Calculated properties

G0W0+BSE run on wolframite-type MgWO4 [P2/c], +0.5% biaxial strain in the (001) plane finished: binding energy of the lowest direct exciton = 1.100 eV, energy of the lowest bright exciton = 4.497 eV, refractive index at 589 nm with excitons = 2.132; vs lab value: unstrained MgWO4 (P2/c): refractive index 2.0478 (at 633 nm, middle principal value, prism coupler)
HSE06+BSE run on disodium hexafluorotitanate (Na2TiF6) [No. 162] finished: binding energy of the lowest direct exciton = 4.119 eV, energy of the lowest bright exciton = 4.084 eV, refractive index at 589 nm with excitons = 1.553; vs lab value: Na2TiF6 (P321): refractive index 1.419 (at 589 nm, middle principal value)
HSE06+BSE run on Sr2SnH8 [No. 12], +2% (001) biaxial strain finished: binding energy of the lowest direct exciton = 0.713 eV, refractive index at 589 nm with excitons = 2.215
HSE06+BSE run on zircon-type bismuth orthovanadate, -0.8% (100) biaxial strain finished: binding energy of the lowest direct exciton = 0.483 eV, energy of the lowest bright exciton = 3.340 eV, refractive index at 589 nm with excitons = 2.448; vs lab value: unstrained BiVO4 (phase not stated): refractive index 2.45 (single crystal, at 670 nm, mean refractive index)